First-principles data

Compound, Symmetry, Method, Cu spin magnetic moment ms [Bohr magnetons], experiment
monoclinic copper(II) oxide, "C2/c, monoclinic", r²SCAN+D4, 0.58, ordered moment 0.65 μB (for Cu)
LiCuVO4, Imma, HSE06+D3, 0.76, "ordered moment 0.31 μB (orthorhombically distorted inverse spinel, single crystal, for Cu, elastic neutron diffraction)"